Computed values

Calculations on orthorhombic La2OS2 (Pnma, orthorhombic) with PBEsol yield an energy of formation of -2.73 eV/atom. With PBEsol, we obtain for Ru5Rh (C2/m) an energy of formation of 0.09 eV/atom. Calculations on Pt3Te3SeS2 (R3) with PBEsol yield an energy of formation of -0.38 eV/atom. With RPBE, we obtain for a sheet of Zr4Te3SSe4 (remark: doubtful: it includes the strain energy of another functional's geometry) an energy of formation of -1.19 eV/atom. Calculations on orthorhombic BaSi (Cmcm, orthorhombic) with SCAN (remark: doubtful: it includes the strain energy of another functional's geometry) yield an energy of formation of -0.48 eV/atom. Experimentally, it has a formation enthalpy of -100 kJ/mol (give or take 0.03, by Knudsen effusion). With PBEsol, we obtain for orthorhombic YSc2AlN4 (Pmm2, orthorhombic) an energy of formation of -1.68 eV/atom. Calculations on cubic GeTe (Fm-3m) with PET-MAD-S 1.6 (machine-learned potential) yield an energy of formation of -0.02 eV/atom. Experiment gives GeTe (R3m) a formation enthalpy of -7.8 kcal/mol (298 K). With PBE, we obtain for tetragonal CoPdPt2Ge2Si2 (I4mm, tetragonal) (remark: doubtful: it includes the strain energy of another functional's geometry) an energy of formation of -0.31 eV/atom.